Calculated properties

Compound  Space group  Case  Theory  Calculated energy gap [eV]  experimental value
YAuSi  P63/mmc  -  PBE  0.00  -
SnP2S6  R3  start: HSE06  GW (G0W0@HSE06)  2.52  band gap 2.3 eV (layered rhombohedral R3, single crystal, UV-Vis-NIR transmission)
trimanganese dinitride  I4/mmm  spin-paired calculation  PBE  0.00  -
Rb2PdS6  P42/m  start: r²SCAN  GW (G0W0@r²SCAN)  2.51  -
FeBe4Si  F-43m  -  HSE06  1.26  -
sodium tetrafluorobromate(III)  I4/mcm  -  DD-r²SCANH with spin-orbit coupling  7.43  -
ReGaSi  P3212  -  r2SCAN  0.52  -
BaBeGe2S6  C2  -  r²SCANh  3.48  -
RbNa3SnO3  R-3  -  HSE06  3.00  -
Rb2HgNiCl6  I4/mmm  -  HSE06  2.07  -
HfFe2Ge2  Pbcm  -  r2SCAN  0.00  -
NbSiSe4I4  P-1  -  HSE06  1.26  -
CsCr3O8  P-3m1  -  PBE+U  1.86  -
Ca2SbCl  I41/amd  -  r²SCAN+rVV10  1.23  -
PbPdF4  I4/mcm  -  HSE06  3.18  -
Be3(BO3)F3  Cmc21  -  r2SCAN  7.52  -